DFT results

PbBe4TiO7 (P63mc)
functional: DFT (r2SCAN)
bulk elastic modulus: 209 GPa

MgAl2Se4 (I-4, tetragonal), (211) surface
functional: r2SCAN+rVV10
surface energy per unit area: 0.8 J/m2

LaY2Hf2ON5 (Cmcm, orthorhombic)
functional: a learned potential, on a structure that the potential relaxed and DFT didn't
volume after relaxation with a machine-learning interatomic potential instead of DFT: 13.69 Å3/atom
MLFF formation energy E_form of the MLFF-optimised structure without DFT re-optimisation: -2.107 eV per atom
MLIP energy above competing phases (MLIP-relaxed structure, no DFT relaxation): 53 meV atom⁻¹

Li2CaTiO4 (I-42m, tetragonal), neutral O vacancy (V_O), O-rich chemical potentials
functional: r2SCAN+U
defect formation enthalpy ΔH_f: 6.7 eV

W3SeS5 (Cc, monoclinic)
functional: evGW0
calculated band-gap energy: 1.6 eV

hcp Co (P63/mmc), (20-21) surface
functional: DFT (r2SCAN)
workfunction: 4.7 eV
experiment: Co (P63/mmc): work function = 4.97 eV (photoelectric)

MgHfSi2Te6 (R3, rhombohedral)
functional: DFT (r2SCAN)
V/N: 32 Å3/atom

Mg4Mo2O9 (C2/c, monoclinic)
functional: r2SCAN+U
bulk elastic modulus: 156 GPa

EuSn22WO48 (Cmm2, orthorhombic)
functional: DFT (r2SCAN)
shear modulus μ: 91 GPa
elastic modulus (E): 236 GPa

CdNiFe15Ge7O32 (Cm)
functional: r2SCAN+U
remark: the magnetic order is undecided
magnetic moment per atom: 0.0 Bohr magnetons per atom

Cu3Nb4O12 (Im-3, cubic)
functional: DFT (r2SCAN)
bulk elastic modulus: 222 GPa

Cu2O (Pbcm, orthorhombic), (111) surface
functional: r2SCAN+U+rVV10
ionization potential (IP): 5.2 eV
experiment: Cu2O (Pn-3m): ionisation energy = 5.78 eV ((111) face, 90 K, 6 eV laser photoemission)

Li4CaO (P3m1, trigonal), (0001) surface
functional: DFT (r2SCAN)
surface energy per unit area: 0.2 J/m2

KLa2Au4 (I4/mmm)
functional: DFT (r2SCAN)
formation energy from the elements: -0.7 eV per atom

Ag2BeSiS4 (I-4, tetragonal), (101) surface
functional: DFT (r2SCAN)
remark: may be polar
surface energy per unit area: 0.5 J/m2

CdSe3I2 (P-1)
functional: DFT (r2SCAN)
V/N: 36 Å3/atom

Nb4N5 (I4/m, tetragonal), (001) surface, slab: large
functional: RPBE
NH3 adsorption energy (RPBE): -0.56 eV

Cu5AuGe5BO18 (P1, triclinic)
functional: r2SCAN+U
bulk elastic modulus: 71 GPa

CaFe4(AsO4)2(SO4)4 (Fddd, orthorhombic)
functional: r2SCAN+rVV10
magnetic moment per atom: 0.0 Bohr magnetons per atom

Na2Pb2TeSe2 (R-3m), start: r²SCAN
functional: G0W0 from r2SCAN
smallest vertical quasi-particle gap at the G₀W₀ level with an r²SCAN reference: 2.12 eV
ΔE_g (direct minus fundamental, G0W0 from r²SCAN): 0.00 eV

WAlGe (Fdd2, orthorhombic)
functional: DFT (r2SCAN)
magnetic moment per atom: 0.0 Bohr magnetons per atom

Cs3P7 (Cm, monoclinic)
functional: hybrid DFT (HSE06)
calculated band-gap energy: 2.9 eV

ZnSi3C2N2 (P-4m2, tetragonal), (201) surface
functional: DFT (r2SCAN)
remark: may be polar
surface energy per unit area: 2.9 J/m2

1T-VS2 (P-3m1), (0001) surface
functional: r2SCAN+D4
surface energy per unit area: 0.2 J/m2